First-principles data

Q: What does RPBE give for the (10-10) surface of hexagonal Cu3As (tricopper arsenide) (No. 194) (remark: on (10−10), next to As and Cu, at a higher saddle than the lowest, with the bond at 1.72 Å)?
A: The O2 dissociation TS energy (RPBE) is 0.33 eV.

Task: estimate the DFT-r2SCAN result for tetragonal Bi3InY4As (No. 129).
Answer: net spin moment 0.00 μ_B/atom

Experiment gives BaMoO4 (I41/a) a volume of 16.67 Å³/atom (298 K, diffraction).
Task: estimate the r²SCAN+U result for orthorhombic BaMoO4 (barium molybdate) (No. 62).
Answer: mean atomic volume 17.1 A^3/atom

Q: What does DFT-HSE06 give for tetragonal CoLa2O4 (No. 139)?
A: The ΔHf is -2.91 eV atom⁻¹.

Q: What does r²SCAN+rVV10 give for tetragonal Sn3Zn2Hg2GeP8 (No. 81)?
A: The hydrogenic donor binding energy is 4.2 meV, the hydrogenic donor radius is 113.6 Å and the static dielectric constant for point-charge screening is 15.1.

Task: estimate the r²SCAN+rVV10 result for RaO (F-43m).
Answer: net spin moment 0.00 μ_B/atom

Q: What does r²SCAN, from the Fermi surface give for tetragonal Ni7Si (No. 123)?
A: The average plasma frequency ωp is 3.44 eV.

Task: estimate the r²SCAN+rVV10 result for orthorhombic Co2GeSe (No. 31).
Answer: maximum on-site magnetic moment 1.08 μ_B, net magnetization 0.00 T, absolute value of the spin polarization at EF 0.00 % and energy change from FM to the most stable non-FM ordering -40 meV per magnetic atom